How well do first-principles methods describe TmCrO4 (I41/amd)?

Lattice constant c
- calculated, GGA-PBEsol: 6.147 Å
- experiment: 6.181 Å (diffraction)

Volume
- calculated, GGA-PBE: 13 Å³/atom
- calculated, PET-OMat-S (machine-learned potential): 13.1 Å³/atom
- calculated, HSE: 12.64 Å³/atom
- calculated, r2SCAN+U: 12.64 Å³/atom
- calculated, GGA-PBEsol: 12.86 Å³/atom
- calculated, r²SCAN: 12.64 Å³/atom
- experiment: 12.74 Å³/atom (diffraction)

Lattice constant a
- calculated, GGA-PBEsol: 7.087 Å
- experiment: 7.032 Å (diffraction)